DFT results

orthorhombic Al₂AsGaSb₂ (Imm2, #44) was studied in r²SCAN+D3(BJ), where its computed band gap equals 0.80 eV.
Within HSE06, PbZrO3 (I4/mcm) is found to have a computed band gap of 3.17 eV.
Within GGA-PBE, Bi7As3 (Cm) (-2% biaxial strain in the (010) plane) is found to have a computed band gap of 0.00 eV.
Within WC, rock-salt SnSb (Fm-3m) (+1% uniaxial strain along [001], other dimensions held) is found to have a computed band gap of 0.00 eV. In the lab, unstrained SnSb (alloy, R-3m) shows a band gap of 0 eV (metallic, no gap).